DFT results

r2SCAN with spin-orbit coupling gives ordered GeSe0.8S0.2 (space group C2/m, no. 12) a r2SCAN+SOC band gap of 0.04 eV.
HSE06 hybrid DFT predicts that Sn8Ni6Co3Ti8Li3 (space group R3m, no. 160) has a theoretical Eg of 0.64 eV.
r2SCAN+rVV10 gives a (121)-oriented surface of Al2CdTe4 (space group Pmm2, no. 25) a surface energy of 0.43 J m⁻².
r2SCAN meta-GGA gives the (100) surface of K2Ag (space group I4/mcm) a work function Φ of 2.12 eV.
r2SCAN meta-GGA gives IrZr2 (space group I4/mcm, no. 140) a theoretical Eg of 0.00 eV. Experimentally, it has a band gap of 0 eV (a metal, no gap).
DFT-LDA gives CoBe6 (space group R-3) a shear modulus of elasticity of 56 GPa and an E of 150 GPa.
HSE06+D3 predicts that CrS2 (space group P63/mmc, no. 194) (non-spin-polarized) has a formation energy from the elements of -0.43 eV atom⁻¹.
r2SCAN meta-GGA predicts that Pb3Ti5 (space group Cmcm, no. 63) has a signed spin polarisation of the current (majority +, minority −) of 0.00 %, a minimum plasma frequency over all directions of 1.12 eV, a largest principal value of the plasma frequency tensor of 2.43 eV, a product of bulk resistivity and electron mean free path of 35.1 10⁻¹⁶ Ω m², a product of bulk resistivity and mean free path along the most favourable axis of 18.3 10⁻¹⁶ Ω m² and a resistivity times electron mean free path along the axis where the product is largest of 72.6 10⁻¹⁶ Ω m².
r2SCAN+rVV10 gives a (110)-oriented surface of ferroelectric NaNO2 a surface energy of 0.25 J m⁻².
HSE06 hybrid DFT gives SnTh3O8 (space group Pca21, no. 29) a theoretical Eg of 4.10 eV.
GW (G0W0 from r2SCAN) gives ScCsP2Se6 (space group P312, no. 149) (start: r²SCAN) a theoretical Eg of 3.76 eV.
r2SCAN meta-GGA predicts that TiLaSbO6 (space group P312, no. 149) has a shear modulus of elasticity of 57 GPa and an E of 150 GPa.